First-principles data

post-perovskite aluminum(III) oxide, at 3 GPa | DFT-r2SCAN | calculated band gap 5.8 eV; vs observed: Al2O3 (α (sapphire), R-3c) at ambient pressure: band gap = 8.8 eV
AlBN₂ (P3m1), -0.75% biaxial strain in the (0001) plane | PBE0 | calculated band gap 6.1 eV
BaZn2As2 (P-3m1), +1% biaxial strain in the (0001) plane | TPSSh | calculated band gap 0.7 eV; vs observed: unstrained BaZn2As2 (tetragonal ThCr2Si2-type (beta), I4/mmm): band gap = 0.23 eV (ceramic, four-probe dc conductivity)
Sr₆AlInO₂ (Fm3̄m), -0.75% biaxial strain in the (001) plane | DFT-r2SCAN | calculated band gap 0.0 eV
Sc₃Zr₂Co₂ (C2/m), at 12 GPa | BEEF-vdW | calculated band gap 0.0 eV
carbon ditelluride (Pbcn) | HSEsol | calculated band gap 1.2 eV
NiPtO4 (P-3m1), -3% uniaxial strain along [0001] | SCAN0 | calculated band gap 2.2 eV
Ag₁₂InSn₂ (I4/m) | DFT-r2SCAN | calculated band gap 0.0 eV
K₅LiSbAs (R3m) | DFT-HSE06 | calculated band gap 1.0 eV
Sc₄Li₃Zn (P4/mmm) | DFT-PBEsol | calculated band gap 0.0 eV
Ag₂Te₃ (Immm) | DFT-PBEsol | calculated band gap 0.0 eV
Cu₄PbSiS₄Se₂ (Cm), -1.2% biaxial strain in the (001) plane | r2SCAN+SOC | calculated band gap 0.0 eV
PtCd₈ (I4/mmm) | DFT-HSE06 | calculated band gap 0.0 eV
Nb₂Sn₃S₁₀ (C2/m), +4.5% shear strain between [010] and [100] | optB88-vdW (remark: doubtful: the cells may differ in a second way, such as a distortion that only some of them made, so their differences needn't come from the stated change) | calculated band gap 0.5 eV
Pd₂GeS₆ (C2/m) | DFT (LDA) | calculated band gap 0.4 eV
C₆H₂B₂Cl₂Se₄ (P1̄), at 2 GPa | GW (G₀W₀@PBEsol) | calculated band gap 4.3 eV